crystal, symmetry, system, functional, remark, result, experimental value
rhombohedral PbZnSSe, "R3m, #160", -, HSE, -, volume per atom 28.2 A^3/atom, -
triclinic Ga₂Al₃InN₆, "P1, #1", -, GGA-PBEsol, -, enthalpy of formation -0.93 eV per atom, -
Na2MnF6, P-31m, spins alternating (10-10) planes, GGA-PBEsol, -, volume per atom 12.5 A^3/atom, -
HfTiMo2Si4, Pmm2, -, GGA-PBEsol, -, enthalpy of formation -0.42 eV per atom, -
rhombohedral Ti₂V₃Fe, "R3̄m, #166", -, GGA-PBEsol, without LO-TO splitting, top zone-centre optical mode 403 1/cm, -
rhombohedral MgSc₂S₄, "R3̄m, #166", -, rev-vdW-DF2, -, lowest optical-branch frequency at the BZ center (negative for an imaginary mode) 42.65 1/cm, -
hexagonal W₂MoSe₆, "P6̄m2, #187", (0001) plane strained biaxially by +0.75%, HSE06+D3, -, theoretical minimum vertical band gap 1.683 eV; m_h* (harmonic average over directions) 0.838 m_0; energy relative to the unstrained structure 1.647 meV per atom; half-trace of the in-plane stress tensor (compression negative) 1.764 GPa, -
monoclinic VSnIrS₆, "Cm, #8", -, r2SCAN+D3(BJ), -, calculated density 5.252 g/cc; avg. NN distance r_NN 2.370 Å; unit-cell edge length a 13.08 Å; lattice constant b 3.481 Å; length of lattice vector c 8.056 Å; conventional unit-cell parameter β 107.2 deg, -
monoclinic Ca₂Ni₃PdGe₂P₂, "C2, #5", -, PET-OMat-S (machine-learned potential), -, volume per atom 16.2 A^3/atom, -
cubic Cs₃AlF₆, "Fm3̄m, #225", -, WC, -, volume per atom 19.5 A^3/atom, volume = 20.26 Å³/atom (diffraction)
tetragonal Ba₃LaTa₄Ir₄, "I4mm, #107", -, PET-MAD-S 1.6 (machine-learned potential), -, enthalpy of formation -0.41 eV per atom, -
trigonal Sc₂CuGa₃, "P3m1, #156", -, PET-OMAD-S (machine-learned potential), -, volume per atom 16.7 A^3/atom, -